[HSE06 hybrid DFT] Y3MgC (Pm-3m, cubic), +2% uniaxial strain along [110]: volume = 25.2 Å³/atom
[r2SCAN meta-GGA] zirconium germanate (ZrGeO4) (Cmmm, orthorhombic), -3% biaxial strain in the (001) plane: energy relative to the unstrained cell = 25.99 meV/atom, mean in-plane stress, positive in tension = -12.89 GPa
[EAM (force field)] Pd5Fe (P-62m, hexagonal): bulk modulus = 194 GPa
[HSE12] AlZrSc (I4mm, tetragonal): volume = 21.0 Å³/atom
[DFT (PBEsol)] CaO (F-43m): volume = 17.4 Å³/atom [experiment: CaO (Fm-3m): volume = 13.91 Å³/atom (diffraction)]
[LAK] CaP (P-6m2) (remark: doubtful: it includes the strain energy of another functional's geometry): formation energy = -1.19 eV/atom
[DFT-LDA] Be3Ba3AsP2H3 (R3, rhombohedral): volume = 16.7 Å³/atom
[evGW0@r2SCAN] Cd2HgSTe2 (Imm2): computed smallest direct gap = 0.817 eV
[SevenNet-l3i5 (machine-learned potential)] Al3PdAg2Zr3 (P-62m, hexagonal) (remark: without LO-TO splitting): highest zone-center phonon = 334 cm-1
[MS-B86bl] MoNbN (P4/nmm, tetragonal): formation energy = -0.71 eV/atom
[r2SCAN meta-GGA] CoMoTiHf (P4mm, tetragonal), on the lattice of HfTiMoPt: magnetic moment = 0.12 μB/atom
[DFT (PBEsol)] Ni3Ru3MoTi (P4mm, tetragonal): lowest optical phonon at the zone centre (negative if imaginary) = 127.6 cm⁻¹, resistivity from phonons at 300 K (in the basal plane) = 23.20 μΩ cm, resistivity from phonons at 300 K (along c) = 29.45 μΩ cm, electrons' mean free path at 300 K = 5.045 nm
[HISS] IrAuO2 (P6_3/mmc, hexagonal): computed smallest direct gap = 3.482 eV, shear modulus (Hill average) = 62.68 GPa, Young's modulus (Hill average) = 171.4 GPa, elastic constant C11 = 308.9 GPa, elastic constant C12 = 133.8 GPa, elastic constant C13 = 164.5 GPa
[PET-OMAD-S+D3(BJ) (machine-learned potential)] IGZO (InGaZnO4) (R3m, rhombohedral), -1% biaxial strain in the (10-10) plane: volume = 11.4 Å³/atom
[DFT-LDA] Cu3S2 (R32): volume = 14.2 Å³/atom
[r2SCAN+D3(BJ)-ATM] NaHfZrN3 (C2/m): mean electronic relative permittivity = 7.041, long-wavelength refractive index (mean over directions) = 2.653